tetradymite-type Bi2TeSe2: theory against experiment

### Density
| source | value | notes |
|---|---|---|
| optB86b-vdW | 7.58 g/cm³ | calculated |
| PBE+D3(BJ) | 7.838 g/cm³ | calculated |
| HSE06+D3 | 8.07 g/cm³ | calculated |
| r²SCAN+D3(BJ) | 7.577 g/cm³ | calculated |
| r²SCAN+D4 | 7.48 g/cm³ | calculated |
| rVV10 | 7.326 g/cm³ | calculated |
| r²SCAN+rVV10 | 7.55 g/cm³ | calculated |
| vdW-DF-cx | 7.76 g/cm³ | calculated |
| r2SCAN | 7.25 g/cm³ | calculated |
| r²SCAN+D3 | 7.55 g/cm³ | calculated |
| rev-vdW-DF2 | 7.57 g/cm³ | calculated |
| experiment | 7.94 g/cm³ | skippenite, calculated from X-ray cell |

### Lattice thermal conductivity at 300 K
| source | value | notes |
|---|---|---|
| r²SCAN+D3(BJ) | 1.671 W/(m K) | calculated |
| PET-OMat-S+D3(BJ) (machine-learned potential) | 1.949 W/(m K) | calculated |
| PET-MAD-S 1.6+D3(BJ) (machine-learned potential) | 2.132 W/(m K) | calculated |
| Boltzmann equation in r²SCAN+rVV10 | 1.71 W/(m K) | calculated |
| r²SCAN+rVV10 | 1.7 W/(m K) | calculated |
| rev-vdW-DF2 | 1.775 W/(m K) | calculated |
| experiment | 1.45 W/(m K) | thermal conductivity, total, n-type |

### Highest zone-center phonon (calculated without LO-TO splitting)
| source | value | notes |
|---|---|---|
| rev-vdW-DF2 | 162.6 cm⁻¹ | calculated |
| HSE06+D3(BJ) | 180.8 cm⁻¹ | calculated |
| r²SCAN+D3(BJ) | 172.3 cm⁻¹ | calculated |
| LDA | 167.8 cm⁻¹ | calculated |
| optB86b-vdW | 165.4 cm⁻¹ | calculated |
| rVV10 | 158.2 cm⁻¹ | calculated |
| PET-OMat-S+D3(BJ) (machine-learned potential) | 163.8 cm⁻¹ | calculated |
| r²SCAN+rVV10 | 171 cm⁻¹ | calculated |
| GFN1-xTB (tight binding) | 207.6 cm⁻¹ | calculated |
| experiment | 159 cm⁻¹ | rhombohedral tetradymite-type, 300 K, polarised micro-Raman |

### Lattice constant a
| source | value | notes |
|---|---|---|
| r²SCAN+D3(BJ) | 4.235 Å | calculated |
| rVV10 | 4.326 Å | calculated |
| r²SCAN+rVV10 | 4.236 Å | calculated |
| HSE06+D3 | 4.216 Å | calculated |
| PBE+D3(BJ) | 4.23 Å | calculated |
| rev-vdW-DF2 | 4.263 Å | calculated |
| experiment | 4.183 Å | skippenite |
| experiment | 4.218 Å | tetradymite type |

### Lattice constant c
| source | value | notes |
|---|---|---|
| rVV10 | 29.47 Å | calculated |
| r²SCAN+D3(BJ) | 29.8 Å | calculated |
| PBE+D3(BJ) | 28.87 Å | calculated |
| rev-vdW-DF2 | 29.31 Å | calculated |
| HSE06+D3 | 30.09 Å | calculated |
| r²SCAN+rVV10 | 29.81 Å | calculated |
| experiment | 29.24 Å | tetradymite type |
| experiment | 29.12 Å | skippenite |
| experiment | 29.137 Å | tetradymite-type |

### Volume
| source | value | notes |
|---|---|---|
| LDA | 29.03 Å³/atom | calculated |
| r²SCAN+D3(BJ) | 30.83 Å³/atom | calculated |
| SCAN+rVV10 | 30.57 Å³/atom | calculated |
| rVV10 | 31.87 Å³/atom | calculated |
| optB86b-vdW | 30.66 Å³/atom | calculated |
| GFN1-xTB (tight binding) | 27.3 Å³/atom | calculated |
| PET-OMAD-S+D3(BJ) (machine-learned potential) | 28.18 Å³/atom | calculated |
| BEEF-vdW | 34.08 Å³/atom | calculated |
| r²SCAN+D3 | 30.93 Å³/atom | calculated |
| vdW-DF-cx | 30.12 Å³/atom | calculated |
| MACE-MPA-0+D3(BJ) (machine-learned potential) | 30.18 Å³/atom | calculated |
| PET-OMat-S+D3(BJ) (machine-learned potential) | 30.14 Å³/atom | calculated |
| r2SCAN | 32.23 Å³/atom | calculated |
| r²SCAN+D4 | 31.25 Å³/atom | calculated |
| experiment | 29.43 Å³/atom | diffraction |

### Formation energy
| source | value | notes |
|---|---|---|
| HSE06+D3 | -0.335 eV/atom | calculated |
| vdW-DF-cx | -0.299 eV/atom | calculated |
| PET-OMat-S+D3(BJ) (machine-learned potential) | -0.308 eV/atom | calculated |
| r2SCAN | -0.344 eV/atom | calculated |
| MACE-MPA-0+D3(BJ) (machine-learned potential) | -0.355 eV/atom | calculated |
| optB86b-vdW | -0.303 eV/atom | calculated |
| LDA | -0.307 eV/atom | calculated |
| r²SCAN+D3 | -0.351 eV/atom | calculated |
| r²SCAN+D4 | -0.35 eV/atom | calculated |
| r²SCAN+D3(BJ) | -0.349 eV/atom | calculated |
| rVV10 | -0.3 eV/atom | calculated |
| rev-vdW-DF2 | -0.304 eV/atom | calculated |
| r²SCAN+rVV10 | -0.35 eV/atom | calculated |
| PBE+D3(BJ) | -0.313 eV/atom | calculated |
| experiment | -128 kJ/mol, or -0.265 eV/atom | formation enthalpy |